DFT results

hybrid DFT (HSE06) run on BiGa₂Al₃As₆ (space group P3m1, no. 156) finished: electron effective mass = 0.64 electron masses
DFT (PBEsol) run on Nb₂Au (space group I4/mcm, no. 140) (remark: without LO-TO splitting) finished: highest zone-center phonon = 265 cm⁻¹
SevenNet-l3i5 (machine-learned potential) run on CuHg₂BSe₂S₂ (space group Pmn2₁, no. 31) finished: bulk modulus = 60 GPa
B3PW91 run on Mg₂VAs₃ (space group Cmc2₁, no. 36) finished: computed band gap = 1.0 eV
hybrid DFT (HSE06) run on In4AlN5 (space group R3m) finished: formation energy = -0.2 eV per atom
DFT (PBEsol) run on Pb₄GeS₃Se₂ (space group I4mm, no. 107) (remark: without LO-TO splitting) finished: highest zone-center phonon = 231 cm⁻¹
DFT (PBEsol) run on ordered Mg₀.₂₅Zn₀.₇₅S₀.₅Se₀.₂₅Te₀.₂₅ (space group Pm, no. 6) finished: hole mass (harmonic mean over directions) = 0.425 m_e, shear modulus (Hill average) = 23.55 GPa, Young's modulus (Hill average) = 62.46 GPa, highest zone-centre vibration of the computed cell = 375.6 cm⁻¹, energy of mixing from Zn4S2SeTe and Mg4S2SeTe in the Pm structure = 40.45 meV/atom, Poisson's ratio (Hill average) = 0.326
hybrid DFT (HSE06) run on cesium hexachloroniobate(V) (space group R-3, no. 148), at a pressure of 6 GPa finished: computed smallest direct gap = 3.385 eV
r2SCAN-L run on BeZn₃Se₂Te₂ (space group Pmm2, no. 25), at a pressure of 3 GPa finished: volume = 23 Å³ per atom
OFR2 run on LaCu₂InO₄ (space group P-3m1, no. 164) finished: electron effective mass = 0.44 electron masses
optB88-vdW run on MgLaPd₂Al (space group I-4m2, no. 119) finished: density of states within about 0.2 eV of the Fermi level = 0.578 states/eV per atom
hybrid DFT (HSE06) run on ordered Mg₀.₇₅Hg₀.₂₅S (space group Cmmm, no. 65), [100]–[010] shear strain: +3.6% (remark: without LO-TO splitting) finished: highest zone-center phonon = 321 cm⁻¹
hybrid DFT (HSE06) run on CsHS (space group P21/m), +1% biaxial strain in the (010) plane, other dimensions held finished: computed smallest direct gap = 4.212 eV
r2SCAN+D3(BJ)-ATM run on alpha-Si3N4 (space group P31c), +4.5% shear strain between [0001] and [11-20] finished: computed smallest direct gap = 5.263 eV; vs expt.: unstrained Si3N4 (P31c): optical gap = 5.6 eV (powder, diffuse reflectance edge)
rVV10 run on germanium selenide (space group I4/m, no. 87) finished: formation energy = -0.2 eV per atom; vs expt.: GeSe (Pnma): formation enthalpy = -50.3 kJ/mol (298.15 K)
r2SCAN+D3(BJ) run on ZrSnPt₃Se₁₀ (space group P3m1, no. 156), at a pressure of 6 GPa finished: density of states within about 0.4 eV of the Fermi level = 0.152 states/eV per atom
hybrid DFT (HSE06) run on MgZrRuRh (space group F-43m, no. 216) finished: computed band gap = 0.0 eV
DFT (PBEsol) run on In₂Al₅As₄Sb₃ (space group R3m, no. 160) finished: bulk modulus = 57 GPa
r2SCAN+D3(BJ) run on vanadium pentasulfide (space group P2₁/m, no. 11), biaxial ε_∥ = +0.5%, (001) plane finished: energy relative to the unstrained cell = 0.356 meV/atom, mean in-plane stress, positive in tension = 0.549 GPa
rVV10 run on ordered GaGeTe₀.₇₅S₀.₂₅ (space group Pm, no. 6) finished: bulk modulus = 32 GPa
PET-OMAD-S (machine-learned potential) run on CsLiZnO2 (space group I-4m2) finished: lowest optical phonon at the zone centre (negative if imaginary) = 11.92 cm⁻¹
DFT-LDA run on FeGa (space group Pm-3m, no. 221) finished: volume = 11 Å³ per atom; vs expt.: FeGa (R-3m): volume = 13.33 Å³/atom (diffraction)
DFT (r2SCAN) run on Cd4HgSeTe4 (space group I-4), +2.4% uniaxial strain along [110] finished: computed smallest direct gap = 0.722 eV
PET-OMat-S (machine-learned potential) run on Ti2Te (space group I4/mmm) finished: formation energy = -0.4 eV per atom